{"compound": "zinc-blende InP", "space_group": "F-43m", "system": "+3.6% shear strain between [110] and [001]", "method": "GW (G0W0@PBE)", "computed smallest valence-to-conduction band gap at the same k-point [eV]": 0.886, "observed": "InP (F-43m): band gap = 1.3 eV (p-type)"}
{"compound": "ordered In0.25Ga0.75P", "space_group": "R3m", "system": "-1.2% [1-100] uniaxial strain", "method": "DFT-LDA", "computed smallest valence-to-conduction band gap at the same k-point [eV]": 0.914}
{"compound": "CaMgAsI", "space_group": "Pmm2", "method": "MS2", "computed smallest valence-to-conduction band gap at the same k-point [eV]": 1.767}
{"compound": "disilicon dinitride oxide", "space_group": "Cmc21", "system": "+2% (100) biaxial strain", "method": "HSE06@PBE", "computed smallest valence-to-conduction band gap at the same k-point [eV]": 6.289}
{"compound": "Cd3S2Se", "space_group": "P3m1", "method": "DFT (PBE)", "computed smallest valence-to-conduction band gap at the same k-point [eV]": 0.753}
{"compound": "SrGeMoO6", "space_group": "P312", "system": "-2.25% biaxial strain in the (11-20) plane", "method": "HSE06@PBE", "computed smallest valence-to-conduction band gap at the same k-point [eV]": 3.730}
{"compound": "Sc3Si2N3O4", "space_group": "I-4m2", "method": "PBE0", "computed smallest valence-to-conduction band gap at the same k-point [eV]": 4.223}
{"compound": "Hf2TiSiO8", "space_group": "I-4m2", "system": "+2% biaxial strain in the (001) plane, other dimensions held", "method": "DFT-LDA", "computed smallest valence-to-conduction band gap at the same k-point [eV]": 3.761}
{"compound": "ordered Sn0.5Si0.5O2", "space_group": "P21", "system": "using the GeSiO4 cell parameters", "method": "r2SCAN meta-GGA", "computed smallest valence-to-conduction band gap at the same k-point [eV]": 3.091}
{"compound": "Ba2SnTiO6", "space_group": "P4/mmm", "system": "+1% [100] uniaxial strain", "method": "DFT (PBEsol)", "computed smallest valence-to-conduction band gap at the same k-point [eV]": 2.049}
{"compound": "GeCO4", "space_group": "F-43m", "method": "DFT-LDA", "computed smallest valence-to-conduction band gap at the same k-point [eV]": 3.999}
{"compound": "HfPtSi", "space_group": "F-43m", "system": "using the TiPtSi cell parameters", "method": "PBEsol0", "computed smallest valence-to-conduction band gap at the same k-point [eV]": 3.823}
{"compound": "HfPtS2Se2", "space_group": "P2/m", "method": "PBE+D3(BJ)", "computed smallest valence-to-conduction band gap at the same k-point [eV]": 0.671}
{"compound": "Al4O5", "space_group": "Cmcm", "system": "using the Fe4O5 cell parameters", "method": "DFT (PBEsol)", "computed smallest valence-to-conduction band gap at the same k-point [eV]": 0.703}
{"compound": "LuYTa2O8", "space_group": "C2", "method": "PBE0+D3(BJ)", "computed smallest valence-to-conduction band gap at the same k-point [eV]": 6.575}
{"compound": "ordered PbSe0.5Te0.5", "space_group": "P3m1", "method": "PBEsol0", "computed smallest valence-to-conduction band gap at the same k-point [eV]": 1.982, "observed": "PbSe0.5Te0.5 (alloy, Fm-3m): band gap = 0.3 eV (300 K, optical gap)"}